DFT results

[EAM (force field)] tetragonal ordered W0.875Mo0.125 (space group P-4m2), uniaxial strain ∥ [110]: -1%: cell volume per atom = 16.5 Å³/atom
[r2SCAN meta-GGA] FeTe (space group P63/mmc): cell volume per atom = 20.0 Å³/atom [observed: volume 17.67 Å³/atom (diffraction)]